DFT results

NiPdSe2 (Pnnm); HSE; computed VBM–CBM gap 0.00 eV
Fe1 La1 O6 Ti2 (R3); PET-OMat-S (machine-learned potential); B$_0$ 163 GPa
N2 Nb1 V1 (Pmm2), +1.5% uniaxial strain parallel to [010]; GGA-PBEsol; cell volume per atom 9.6 A^3/atom
Hg1 Rh1 Si2 (P4/nmm); r2SCAN+SOC; formation energy from the elements -0.12 eV per atom
Co1 Ir1 Ru1 (P3m1), pressurized to 12 GPa; GGA-PBEsol; lattice parameter a 2.636 Å; c-axis lattice parameter 12.26 Å; D$_{calc}$ 15.86 g cm⁻³; average nearest-neighbor distance ⟨d$_{NN}$⟩ 2.522 Å; shortest center-to-vertex distance in the Ru coordination polyhedron 2.488 Å; maximum distance from Ru to its first-shell neighbors 2.644 Å
C2 Pt1 Tb1 (Amm2), -1% uniaxial strain parallel to [100]; mBEEF; net magnetization 1.44 μ_B/atom
Fe5 Ni4 Pt4 (I4/m); MACE-MPA-0 (machine-learned potential); stiffness matrix element C44 118.7 GPa; Voigt-Reuss-Hill Poisson ratio ν$_{VRH}$ 0.320; longitudinal sound speed in the polycrystalline material 4.829 km/s; isotropic aggregate V$_S$ 2.483 km/s; θ$_D$ from the mean sound velocity 351.9 K
Co1 Ti1 (Pnma); GGA-PBEsol; formation energy from the elements -0.39 eV per atom; vs observed: Co1 Ti1 (Pm-3m): formation enthalpy -82.6 kJ/mol (298 K, direct synthesis calorimetry)
Cd4ZnS4Se (R3m); TASK; computed smallest valence-to-conduction band gap at the same k-point 2.595 eV
ordered Ga$_2$Si$_{1.5}$Ge$_{0.5}$O$_7$ (R$\bar{3}$m); GGA-PBEsol; electron band mass 0.26 m_0
Cu6 Pb1 Te8 W1 (F$\bar{4}$3m); PET-OMAD-S (machine-learned potential); formation energy from the elements -0.02 eV per atom
C3 Ge5 Si7 Sn1 (R3m), under +2.25% shear between [1$\bar{1}$00] and [11$\bar{2}$0]; OFR2; N(E) within ~0.4 eV of E$_F$ 0.105 states/eV per atom
Ge1 In2 S1 (Pmn2$_1$); HSE (remark: doubtful: it includes the strain energy of another functional's geometry); formation energy from the elements -0.23 eV per atom
YCo (Cmcm), -2% uniaxial strain along [100]; r²SCAN; computed VBM–CBM gap 0.00 eV
chalcopyrite CuTlTe$_2$; PET-MAD-S 1.6 (machine-learned potential) (remark: without LO-TO splitting); highest phonon wavenumber at q = 0 (without LO–TO splitting) 177 1/cm
Lu1 P5 Y4 (I4/m), ε$_{biax}$ = +1% in the (001) plane; r²SCAN; cell volume per atom 23.0 A^3/atom